Calculated properties

According to HSE06 hybrid DFT, monoclinic ordered Cs0.4Li0.6At (space group No. 12) (remark: without LO-TO splitting) has a maximum zone-center phonon frequency (no LO-TO splitting) of 288 cm⁻¹.
According to HSE06 hybrid DFT, Mg3AgGa2Al3 (space group P-62m) (remark: without LO-TO splitting) has a maximum zone-center phonon frequency (no LO-TO splitting) of 278 cm⁻¹.
At the DFT-LDA level, tetragonal SrCa2Si (space group No. 123) (remark: without LO-TO splitting) shows a maximum zone-center phonon frequency (no LO-TO splitting) of 227 cm⁻¹.
According to GGA-PBEsol, tetragonal AgIn3As2S2 (space group No. 115) (at p = 1.5 GPa) (remark: without LO-TO splitting) has a maximum zone-center phonon frequency (no LO-TO splitting) of 291 cm⁻¹.
At the GGA-PBEsol level, rhombohedral VFe2Ni (space group No. 166) (using the MnFe2Ni cell parameters) (remark: without LO-TO splitting) shows a maximum zone-center phonon frequency (no LO-TO splitting) of 371 cm⁻¹.
At the GGA-PBEsol level, orthorhombic PbGe3O8 (space group No. 65) (remark: without LO-TO splitting) shows a maximum zone-center phonon frequency (no LO-TO splitting) of 775 cm⁻¹.
At the GGA-PBEsol level, orthorhombic ordered Mg0.5Zn0.5S0.25Te0.75 (space group No. 25) (remark: without LO-TO splitting) shows a maximum zone-center phonon frequency (no LO-TO splitting) of 336 cm⁻¹.
According to r2SCAN meta-GGA, tetragonal TiPtPd2 (space group No. 123) (remark: without LO-TO splitting) has a maximum zone-center phonon frequency (no LO-TO splitting) of 212 cm⁻¹.
At the PET-OMat-S (machine-learned potential) level, AlBP2 (space group R3m) (-1% uniaxial strain along [0001]) (remark: without LO-TO splitting) shows a maximum zone-center phonon frequency (no LO-TO splitting) of 717 cm⁻¹.
At the SevenNet-l3i5 (machine-learned potential) level, SrPdMg (space group P-6m2) (remark: without LO-TO splitting) shows a maximum zone-center phonon frequency (no LO-TO splitting) of 212 cm⁻¹.
According to optB88-vdW, rhombohedral CdAlSbSe (space group No. 160) (-1% biaxial strain parallel to (0001)) (remark: without LO-TO splitting) has a maximum zone-center phonon frequency (no LO-TO splitting) of 332 cm⁻¹.
At the GGA-PBEsol level, tetragonal ordered In0.5Al0.5P (space group No. 115) (at p = 0.5 GPa) (remark: without LO-TO splitting) shows a maximum zone-center phonon frequency (no LO-TO splitting) of 425 cm⁻¹.
At the GGA-PBEsol level, tetragonal Mg2ScPb (space group No. 123) (using the Mg2ScSn cell parameters) (remark: without LO-TO splitting) shows a maximum zone-center phonon frequency (no LO-TO splitting) of 271 cm⁻¹.
Experimentally, ZnO (P63mc) has a highest zone-centre phonon of 552 cm⁻¹ (the silent B1 mode, at 10 K, by inelastic neutron scattering, on a single crystal). At the r2SCAN meta-GGA level, trigonal zinc oxide (space group No. 156) (remark: without LO-TO splitting) shows a maximum zone-center phonon frequency (no LO-TO splitting) of 560 cm⁻¹.
According to r2SCAN meta-GGA, tetragonal Sr2PtH4 (space group No. 139) (+1% biaxial strain parallel to (001)) (remark: without LO-TO splitting) has a maximum zone-center phonon frequency (no LO-TO splitting) of 2064 cm⁻¹.
According to r2SCAN meta-GGA, monoclinic Cs2Cd2SnTe4 (space group No. 12) (-2% uniaxial strain parallel to [100]) (remark: without LO-TO splitting) has a maximum zone-center phonon frequency (no LO-TO splitting) of 161 cm⁻¹.
At the rVV10 level, Pt2ZrTiS4Se4 (space group C2/m) (remark: without LO-TO splitting) shows a maximum zone-center phonon frequency (no LO-TO splitting) of 300 cm⁻¹.
According to HSE06 hybrid DFT, Pd2In3 (space group P-3m1) (+2% uniaxial strain along [11-20], other dimensions held) (remark: doubtful: differences from other cells or methods may come from unequal k-meshes, smearings or other settings; without LO-TO splitting) has a maximum zone-center phonon frequency (no LO-TO splitting) of 182 cm⁻¹.
At the MACE-MPA-0 (machine-learned potential) level, hexagonal Ti2PtCuIn2 (space group No. 187) (remark: without LO-TO splitting) shows a maximum zone-center phonon frequency (no LO-TO splitting) of 218 cm⁻¹.
When unstrained ZnSe (zinc blende, F-43m) is measured, the highest zone-centre phonon is 205 cm⁻¹ (powder, 300 K, Raman scattering). At the DFT-LDA level, cubic zinc selenide (+1.5% uniaxial strain parallel to [001]) (remark: without LO-TO splitting) shows a maximum zone-center phonon frequency (no LO-TO splitting) of 218 cm⁻¹.
As measured, AlN (F-43m) has a highest zone-centre phonon of 646 cm⁻¹ (film, infrared spectroscopic ellipsometry). According to MEAM (force field), wurtzite AlN (space group P63mc) (-0.5% uniaxial strain along [0001]) (remark: without LO-TO splitting) has a maximum zone-center phonon frequency (no LO-TO splitting) of 804 cm⁻¹.
At the PET-OMat-S (machine-learned potential) level, AuCu I (-0.8% uniaxial strain parallel to [001]) (remark: without LO-TO splitting) shows a maximum zone-center phonon frequency (no LO-TO splitting) of 188 cm⁻¹.
At the rVV10 level, hexagonal titanium ditelluride (space group No. 186) (+1.5% biaxial strain parallel to (0001)) (remark: without LO-TO splitting) shows a maximum zone-center phonon frequency (no LO-TO splitting) of 250 cm⁻¹.
According to MACE-MPA-0 (machine-learned potential), rhombohedral ordered Cd0.625Zn0.375Se0.5Te0.5 (space group No. 160) (remark: without LO-TO splitting) has a maximum zone-center phonon frequency (no LO-TO splitting) of 199 cm⁻¹.
At the PET-OMAD-S (machine-learned potential) level, hcp copper (remark: without LO-TO splitting) shows a maximum zone-center phonon frequency (no LO-TO splitting) of 255 cm⁻¹.
At the HSE06 hybrid DFT level, LaZnSi (space group P-6m2) (+1% biaxial strain in the (0001) plane) (remark: without LO-TO splitting) shows a maximum zone-center phonon frequency (no LO-TO splitting) of 307 cm⁻¹.
At the r2SCAN meta-GGA level, tetragonal perovskite barium metaplumbate (-2% biaxial strain parallel to (100)) (remark: without LO-TO splitting) shows a maximum zone-center phonon frequency (no LO-TO splitting) of 658 cm⁻¹.
At the HSE06 hybrid DFT level, orthorhombic CaLaAuCu (space group No. 38) (remark: without LO-TO splitting) shows a maximum zone-center phonon frequency (no LO-TO splitting) of 180 cm⁻¹.
According to PET-MAD-S 1.6 (machine-learned potential), hexagonal HfSiC2 (space group No. 186) (remark: without LO-TO splitting) has a maximum zone-center phonon frequency (no LO-TO splitting) of 891 cm⁻¹.
According to GGA-PBEsol, AgHg2BS4 (space group I-4) (remark: without LO-TO splitting) has a maximum zone-center phonon frequency (no LO-TO splitting) of 611 cm⁻¹.
At the r2SCAN meta-GGA level, PtCd5 (space group Cmmm) (on the lattice of PtAu5) (remark: without LO-TO splitting) shows a maximum zone-center phonon frequency (no LO-TO splitting) of 190 cm⁻¹.
According to r2SCAN meta-GGA, rhombohedral KLaCs2I6 (space group No. 146) (remark: without LO-TO splitting) has a maximum zone-center phonon frequency (no LO-TO splitting) of 135 cm⁻¹.